formula  symmetry  system  functional  remark  result  observed
B2 IrAl  -  -  PBEsol  -  lattice constant a 2.989 Å; calculated density 13.63 g/cm^3; average nearest-neighbor distance 2.589 Å  a = 2.985 Å (B2), density = 13.709 g/cm³ (X-ray)
half-Heusler YNiSb  -  -  PET-MAD-S 1.6 (machine-learned potential)  -  average volume per atom 21 Å3/atom  volume = 20.96 Å³/atom (diffraction)
hexagonal close-packed yttrium  -  at 1 gigapascals  PBE  -  D(E) averaged from about 0.2 eV below to about 0.2 eV above E_F 1.970 states/eV per atom; Fermi velocity averaged over the Fermi surface 2.572 10⁵ m/s  -
delafossite copper(I) gallium oxide  R-3m  +1.2% biaxial strain parallel to (0001)  PBEsol  without LO-TO splitting  highest phonon wavenumber at q = 0 (without LO–TO splitting) 698 cm-1  unstrained CuGaO2 (rhombohedral delafossite, R-3m): highest zone-centre phonon = 729 cm⁻¹ (Raman spectroscopy)
zircon-type LuPO4  I41/amd  -  PBEsol  -  lattice constant a 6.795 Å; c 5.952 Å; calculated density 6.524 g/cm^3; average nearest-neighbor distance 1.665 Å; shortest center-to-vertex distance in the O coordination polyhedron 1.548 Å; distance from oxygen to the furthest atom in its first coordination sphere 1.548 Å  a = 6.783, c = 5.947 Å (diffraction), density = 6.5 g/cm³ (single crystal, Ce-activated)
SnSi5  I-4m2  -  PBEsol  -  K_0 81 GPa  -
Ag3OI  Pm-3m  -  PBEsol  -  calculated density 8.261 g/cm^3; average nearest-neighbor distance 2.460 Å; lattice constant a 4.543 Å; mean distance between the silver site and the 2 closest atoms 2.272 Å  -
CoAgAl3  P3m1  -  MACE-MPA-0 (machine-learned potential)  without LO-TO splitting  highest phonon wavenumber at q = 0 (without LO–TO splitting) 360 cm-1  -